Computed values

Compound	Space group	System	Theory	Mean atomic volume [Å³ per atom]	expt.
rock-salt SiC	Fm-3m	-	PET-MAD-S 1.6 (machine-learned potential)	8.2	SiC (24-layer polytype, R3m): volume = 10.37 Å³/atom (diffraction)
Ru2AuGa	P4/mmm, #123	-	GGA-PBEsol	14.4	-
WMoSe4	Pmma, #51	(001) biaxial strain, ε = +0.5%	PBE+D3(BJ)	20.0	-
Li4HgGeO4	C2/m, #12	-	SevenNet-0 (machine-learned potential)	11.3	-